1. ordered GaTe₀.₅Se₀.₅ [P3̄m1], at 2 GPa: HSE06+D3 theoretical VBM–CBM gap 0.97 eV; vs experiment: GaTe0.5Se0.5 (alloy, monoclinic, C2/m): band gap = 1.8 eV (nanostructure, photoluminescence)
2. Pb7In3O2 [Cmmm]: r2SCAN meta-GGA volume 26.1 Å³ per atom
3. Mn₃Ir₄Ga [Pmmm], -0.8% biaxial strain in the (001) plane: HSE06 hybrid DFT total magnetic moment per atom 1.43 μB per atom
4. Kr [Fm3̄m]: SevenNet-0+D3(BJ) (machine-learned potential) volume 51.9 Å³ per atom
5. MgIrF₆ [R3̄]: PBEsol+SOC theoretical minimum vertical band gap 0.410 eV
6. Ti3VWN5 [R3m]: HSE06 hybrid DFT ΔE_f -1.28 eV/atom
7. Hg3STe2 [Imm2]: WC volume 31.5 Å³ per atom
8. Mg₂V₃O₈ [C2/m], +3% biaxial strain in the (001) plane: WC total magnetic moment per atom 0.08 μB per atom
9. Au2AlGaO4 [R-3m]: DFT-LDA ΔE_f -1.86 eV/atom
10. Cu₅Zn₄Tl [P4/mmm]: PET-OMAD-S (machine-learned potential) ΔE_f 0.00 eV/atom
11. LaYCu₂Ni₂ [P3̄m1]: PET-OMat-S (machine-learned potential) volume 18.8 Å³ per atom
12. MgMn₅Te₆ [P3m1]: DFT (PBEsol) (remark: doubtful: the gap is so narrow that the bands may be inverted) hole effective mass (harmonic mean over directions) 0.336 m_0